Calculated properties

- alpha-BiB3O6: LAK (remark: doubtful: it includes the strain energy of another functional's geometry) enthalpy of formation -2.33 eV/atom
- B2 RuGa: DFT (PBEsol) (remark: without LO-TO splitting) top zone-centre optical mode 223 cm^-1
- Co3Pd in P-6m2: DFT-LDA total magnetic moment per atom 1.30 μB/atom
- Cu3Au-type PdAu3: DFT (PBEsol) average DOS within approximately ±0.2 eV of the Fermi level 0.351 states/eV per atom
- Sc2Ge2Te5 in P-3m1, trigonal, at 6 GPa: DFT (PBE) calculated bandgap 0.16 eV
- CoNiGeSi in Pmn21, orthorhombic, +2.4% uniaxial strain along [010]: MS2 average DOS within approximately ±0.2 eV of the Fermi level 0.336 states/eV per atom
- BaCaW2S6 in P4/mmm, tetragonal: DFT-LDA (remark: doubtful) average DOS within approximately ±0.2 eV of the Fermi level 0.330 states/eV per atom
- rutile GeO2, +1.5% biaxial strain in the (110) plane: DFT (PBE) elastic strain energy 7.627 meV per atom, mean biaxial stress (tension positive) 8.204 GPa
- CrPb2O5 in C2/m, +0.8% uniaxial strain along [100]: HSE06 hybrid DFT calculated bandgap 2.70 eV [measured: CrPb2O5 (C2/m): band gap = 2.4 eV (film, spectral photoconductivity)]
- TaSe2 in P63/mmc, hexagonal, at 2 GPa: PBE+D3(BJ) change in cell volume -3.877 %
- NaNbCl6, free-standing 2D crystal: HSE06@PBE VBM depth below vacuum 8.64 eV
- ZnN2H4Se in P21, monoclinic, on the lattice of ZnN2H4Te: HSE06@PBE calculated direct gap Eg,dir 3.229 eV
- HfZrW2P4 in Pmm2, orthorhombic: SCAN calculated bandgap 0.00 eV
- CsH2SbO4 in P21: DFT (PBE) avg. NN distance at the Sb site (4 neighbors) 1.913 angstrom
- MnWSb2 in P-3m1, trigonal, at 6 GPa: DFT (PBE) atomic volume 18.3 Å3/atom
- InBN2 in P3m1: PET-OMAD-S (machine-learned potential) elastic tensor component C11 97.76 GPa, elastic tensor component C12 248.5 GPa, elastic tensor component C13 110.1 GPa, elastic tensor component C33 547.2 GPa, elastic tensor component C44 62.77 GPa
- BaPbZr2O6 in P4/mmm: DFT (PBE) enthalpy of formation -2.89 eV/atom
- ε-FeSi, +1.6% uniaxial strain along [111]: DFT (PBE) elastic strain energy 3.078 meV per atom, uniaxial tensile stress (negative in compression) 5.654 GPa
- LiLu4AlS8 in F-43m, cubic: DFT (PBEsol) enthalpy of formation -1.80 eV/atom
- Sn2CO6 in C2, monoclinic: DFT (PBEsol) (remark: doubtful) hole effective mass (harmonic mean over directions) 4.164 m_e, Poisson's ratio (Hill) 0.299
- CsAu3Se2 in P-3m1, trigonal: MACE-MPA-0 (machine-learned potential) elastic tensor component C44 4.89 GPa, Poisson's ratio (Hill) 0.314, longitudinal wave velocity of the polycrystalline aggregate 1.253 km s⁻¹, aggregate shear-wave velocity VS 0.653 km s⁻¹, θD from the mean sound velocity 67.17 K
- Bi2RuFeO6 in P4/mmm, tetragonal: DFT-LDA (remark: doubtful: it includes the strain energy of another functional's geometry) enthalpy of formation -1.18 eV/atom
- wurtzite BeSe, -3% biaxial strain in the (0001) plane: DFT (PBE) atomic volume 16.4 Å3/atom
- Cd3ZnSe4 in P-43m, cubic: optB86b-vdW calculated direct gap Eg,dir 0.567 eV
- Sc2ZrAs2Se2 in Pmmm, orthorhombic, +4.5% biaxial strain in the (010) plane: DFT (PBEsol) maximum distance from Se to its first-shell neighbors 2.803 angstrom, (010) out-of-plane strain -1.093 %
- Ge2MoCrTe6, free-standing 2D crystal: r2SCAN meta-GGA total magnetic moment per atom 0.60 μB/atom
- anatase TiO2 in I41/amd, tetragonal, -1.6% biaxial strain in the (100) plane: r2SCAN meta-GGA hole effective mass (harmonic mean over directions) 1.441 m_e, elastic strain energy 6.545 meV per atom, mean biaxial stress (tension positive) -5.637 GPa [measured: unstrained TiO2 (anatase, I41/amd): hole mass = 0.8 m_e (298 K)]
- RbK2NiF6 in I4/m, tetragonal: PBE+U atomic volume 17.7 Å3/atom
- VSnSe4 in P3m1, trigonal, -3% biaxial strain in the (0001) plane, other dimensions held: PBE+D3(BJ) average DOS within approximately ±0.2 eV of the Fermi level 0.362 states/eV per atom, spin polarization near EF 58.91 %, maximum local spin moment 1.215 μ_B, elastic strain energy 18.77 meV per atom, mean biaxial stress (tension positive) -4.707 GPa
- Ti2MoN3 in I4/mmm, tetragonal, at 8 GPa: PET-MAD-S 1.6 (machine-learned potential) atomic volume 9.4 Å3/atom
- Al2PSb in Ima2, orthorhombic: DFT (PBE) energy relative to the ordered P-4m2 structure 7.497 meV per atom
- K2Sb2Al2O7 in P-3m1: HSE06@PBE calculated bandgap 4.46 eV